Computed values

Cs2PbCrCl6 [Fm-3m, #225], spins ferromagnetic
functional: LDA
electronic density of states near the Fermi level (within about 0.4 eV): 0.199 states/eV per atom
spin polarization near the Fermi level: 100 %
highest spin magnetic moment among all atomic sites: 3.632 μB

Zr3PtS6Se2 [P3m1]
functional: PET-OMat-S (machine-learned potential)
remark: doubtful: it includes the strain energy of another functional's geometry
enthalpy of formation: -1.23 eV per atom

Zr3IrCoNiAl3 [P-6, #174], +2.4% biaxial strain in the (0001) plane
functional: r2SCAN
average volume per atom: 16.4 Å³ per atom

anti-NiAs-type NbN, +3% uniaxial strain along [11-20]
functional: optPBE-vdW
average volume per atom: 11.0 Å³ per atom
measured: unstrained NbN (P63/mmc): volume = 10.55 Å³/atom (diffraction)

Zn2Pb2SbPAs2 [P1, #1]
functional: r2SCAN
calculated energy band gap: 0.00 eV

Ta4V3CrFe4 [P2/m]
functional: r2SCAN
enthalpy of formation: -0.02 eV per atom

NbCoNiCu [Pmmm, #47]
functional: PBEsol
enthalpy of formation: -0.04 eV per atom

Hf2W7 [P-3m1, #164], -3% biaxial strain in the (0001) plane, other dimensions held
functional: PET-OMAD-S (machine-learned potential)
strain energy: 52.09 meV per atom
avg. in-plane stress (+ = tension): -18.12 GPa